{"formula": "Mg2HfZr3In6 intermetallic", "sg": "No. 107", "xc": "PET-OMAD-S (machine-learned potential)", "volume per atom [Å3/atom]": 21}
{"formula": "hexagonal NbSi2", "expt.": "volume = 14.60 Å³/atom (diffraction)", "xc": "rVV10", "volume per atom [Å3/atom]": 15}
{"formula": "Br", "sg": "No. 14", "expt.": "Br (Cmce): volume = 33.99 Å³/atom (250 K, diffraction)", "xc": "r2SCAN+D3(BJ)", "volume per atom [Å3/atom]": 32}
{"formula": "IrPdCuGa intermetallic", "sg": "No. 216", "case": "pressurized to 5 GPa", "xc": "DFT (LDA)", "volume per atom [Å3/atom]": 13}
{"formula": "Ru4Al3Si", "sg": "Pmmm", "xc": "DFT (r2SCAN)", "volume per atom [Å3/atom]": 13}
{"formula": "Sc4YAlN6 (scandium yttrium aluminum nitride)", "sg": "No. 38", "xc": "hybrid DFT (HSE06)", "volume per atom [Å3/atom]": 11}
{"formula": "Al3P2As", "sg": "I-4m2", "xc": "GFN1-xTB (tight binding)", "volume per atom [Å3/atom]": 21}
{"formula": "scheelite-type CaMoO4", "case": "+1% equibiaxial strain in (001)", "expt.": "unstrained CaMoO4 (I41/a): volume = 12.98 Å³/atom (diffraction)", "xc": "SCAN", "volume per atom [Å3/atom]": 13}
{"formula": "RhP (rhodium phosphide)", "sg": "No. 194", "xc": "HISS", "volume per atom [Å3/atom]": 14}
{"formula": "NbMoPd intermetallic", "sg": "No. 129", "case": "+1% equibiaxial strain in (001)", "xc": "CHGNet 0.3.0 (machine-learned potential)", "volume per atom [Å3/atom]": 17}
{"formula": "BaLaMg2 intermetallic", "sg": "No. 123", "xc": "MACE-MPA-0 (machine-learned potential)", "volume per atom [Å3/atom]": 35}
{"formula": "V3NbN4", "sg": "I4/mmm", "xc": "DFT-PBEsol", "volume per atom [Å3/atom]": 9}
{"formula": "BeCdGeS3O", "sg": "No. 1", "case": "-1% equibiaxial strain in (010)", "xc": "DFT (r2SCAN)", "volume per atom [Å3/atom]": 19}
{"formula": "ZnCdAl2As2O2", "sg": "No. 4", "xc": "PBEsol0", "volume per atom [Å3/atom]": 17}
{"formula": "RbCs2As (rubidium cesium arsenide)", "sg": "No. 225", "xc": "AM05", "volume per atom [Å3/atom]": 42}
{"formula": "Au2CuSbSe4", "sg": "I-42m", "case": "at 1 GPa", "xc": "DFT (r2SCAN)", "volume per atom [Å3/atom]": 25}
{"formula": "Mg3BN3", "sg": "No. 123", "case": "pressurized to 5 GPa", "expt.": "Mg3BN3 (P63/mmc) at ambient pressure: volume = 12.46 Å³/atom (diffraction)", "xc": "PET-OMAD-S (machine-learned potential)", "volume per atom [Å3/atom]": 10}
{"formula": "BaPAs", "sg": "No. 11", "xc": "DFT (r2SCAN)", "remark": "doubtful: it relaxed to a cell whose proportions differ from the given one's by over 8%", "volume per atom [Å3/atom]": 28}
{"formula": "PbGeTe4", "sg": "I422", "case": "+0.5% biaxial strain in the (001) plane", "xc": "r2SCAN+SOC", "volume per atom [Å3/atom]": 31}
{"formula": "Hg3Cd5S5Se3", "sg": "No. 156", "xc": "Stillinger-Weber (force field)", "volume per atom [Å3/atom]": 26}
{"formula": "NdOs2Al2B (neodymium osmium aluminum boride)", "sg": "No. 123", "xc": "hybrid DFT (HSE06)", "volume per atom [Å3/atom]": 17}
{"formula": "KTlSeS", "sg": "No. 46", "xc": "PET-MAD-S 1.6 (machine-learned potential)", "volume per atom [Å3/atom]": 28}
{"formula": "HgTe (mercury telluride)", "sg": "No. 136", "expt.": "HgTe (F-43m): volume = 33.70 Å³/atom (diffraction)", "xc": "MS-B86bl", "volume per atom [Å3/atom]": 37}
{"formula": "K4CdP2 (potassium cadmium phosphide)", "sg": "No. 166", "xc": "DFT (LDA)", "volume per atom [Å3/atom]": 33}
{"formula": "SrPbSn2O6 (strontium lead tin oxide)", "sg": "No. 146", "xc": "DFT-PBEsol", "volume per atom [Å3/atom]": 15}
{"formula": "Mg4Cu4As3P", "sg": "No. 107", "xc": "PET-OMAD-S (machine-learned potential)", "volume per atom [Å3/atom]": 16}
{"formula": "MgZn3STe3", "sg": "No. 25", "xc": "DFT (r2SCAN)", "volume per atom [Å3/atom]": 27}
{"formula": "ilmenite-type MgSnO3", "sg": "No. 148", "xc": "DFT-PBEsol", "volume per atom [Å3/atom]": 11}
{"formula": "SrNbO3 (strontium niobium oxide)", "sg": "No. 167", "expt.": "SrNbO3 (Pnma): volume = 13.07 Å³/atom (diffraction)", "xc": "DFT-PBEsol", "volume per atom [Å3/atom]": 13}
{"formula": "BaPt3Ni2 intermetallic", "sg": "No. 191", "xc": "MACE-MPA-0 (machine-learned potential)", "volume per atom [Å3/atom]": 18}
{"formula": "HgSe (mercury selenide)", "sg": "No. 160", "expt.": "HgSe (F-43m): volume = 28.15 Å³/atom (diffraction)", "xc": "SCAN+rVV10", "volume per atom [Å3/atom]": 29}
{"formula": "Mo4Pt3Ir", "sg": "Cmm2", "xc": "DFT-PBEsol", "volume per atom [Å3/atom]": 15}